With PBE+D3, we obtain for AlNO4 [#82] a formation energy from the elements of -1.02 eV per atom.

With PW91, we obtain for MgZn3Se4 [#215] a directional harmonic mean hole mass ⟨1/m_h*⟩⁻¹ of 0.279 m_0.

Calculations on the (10-10) surface plane of 1T-palladium ditelluride (17.7 Å film) with SevenNet-0 (machine-learned potential) yield a surface energy σ of 0.17 J/m2.

With DFT-PBEsol, we obtain for the (11-20) surface plane of IrAl3 [#194] (6.4 Å film) a density of electronic states g(E) within roughly 0.2 eV on either side of the Fermi level of 0.350 states/eV per atom.

With rev-vdW-DF2, we obtain for Br substituting for Te in TiPtSe2Te2 [P-3m1] (12.5% Br) a density of electronic states g(E) within roughly 0.4 eV on either side of the Fermi level of 0.609 states/eV per atom, a spin polarisation near the Fermi level of 15.44 %, a net μ_spin per cell of 0.944 μB and a largest local magnetic moment (spin contribution) of 0.223 μB.

Calculations on the (001) surface plane of BaSiN2 [#64] (3.8 Å film) with HSE06@PBE yield a calculated minimum direct energy gap of 2.313 eV. Experiment gives bulk BaSiN2 (Cmce) a band gap of 4.1 eV (powder, diffuse reflectance).

Calculations on the (11-20) surface plane of ScGaMgO4 [#160] (5.0 Å film) with PET-OMAD-S (machine-learned potential) yield a surface energy σ of 1.36 J/m2.

With DFT-PBE, we obtain for Pb2SnSeTe2 [#44] (remark: doubtful: the gap is so narrow that the bands may be inverted) a m_e* of 0.14 m_0.

With DFT-PBEsol, we obtain for BiTiO3 [#167] a density of electronic states g(E) within roughly 0.4 eV on either side of the Fermi level of 0.394 states/eV per atom.

Calculations on a neutral native C interstitial in HfTa2Mo2C5 [#12] (30-atom cell, from the pure elements) with RPBE (remark: doubtful: it includes the strain energy of another functional's geometry) yield a formation energy of 4.58 eV.

With DFT-r2SCAN, we obtain for Ta5As4 [#87] a density of electronic states g(E) within roughly 0.4 eV on either side of the Fermi level of 0.327 states/eV per atom.

With DFT-HSE06, we obtain for the (110) surface plane of beta-mercury sulfide [#216] (18.7 Å film) a calculated electronic band gap of 0.98 eV. Experiment gives HgS (F-43m) an optical gap of 0.54 eV (film, absorption edge from transmission and reflection).